Crystal, Symmetry, Case, Functional, Remark, V/N [Å^3/atom], experimental value
C6HF2N3O6, C2, -, r²SCAN+D3(BJ), -, 12, -
Ba4AsS3, Pm-3m, +3.6% biaxial strain in the (111) plane, PET-MAD-S 1.6 (machine-learned potential), -, 36, -
trigonal V3FeAl2C2, P3m1, under biaxial strain of -1% in the (0001) plane, r2SCAN, -, 11, -
Sc2TiO, P63/mmc, -, OFR2, -, 16, -
Ca3ZnO, Pm-3m, -, LDA, -, 21, -
Sr2PtAuGa12, I4/mmm, -, HSE06, -, 20, -
orthorhombic Ag2SiO3 (silver metasilicate), P2_12_12_1, under biaxial strain of +0.75% in the (001) plane, r2SCAN, -, 13, unstrained Ag2SiO3 (P212121): volume 13.35 Å³/atom (diffraction)
trigonal AuAgF6, P3, -, SevenNet-l3i5+D3(BJ) (machine-learned potential), doubtful: it relaxed to a cell whose proportions differ from the given one's by over 8%, 15, -
triclinic P2S7, P-1, -, r²SCAN+D3(BJ), -, 24, -
BaAg2C2O6, P-3, -, r²SCAN+rVV10, -, 15, -
spinel nickel germanate, -, under uniaxial strain of -3% in the [110] direction, MACE-MPA-0 (machine-learned potential), -, 10, -
tetragonal Zr3Se2, I4/mmm, -, r²SCAN+D3(BJ), -, 21, -
triclinic CuClI, P-1, under uniaxial strain of -0.75% in the [100] direction, r²SCAN+D3(BJ), -, 26, -
monoclinic Mn16GaGe, C2/m, -, HSE06, -, 11, -
In3GaAs2Sb2, Pmm2, +3% biaxial strain in the (001) plane, PBEsol, -, 31, -
rhombohedral As2SSe2, R-3m, under uniaxial strain of +1.2% in the [11-20] direction, PET-OMat-S+D3(BJ) (machine-learned potential), -, 22, -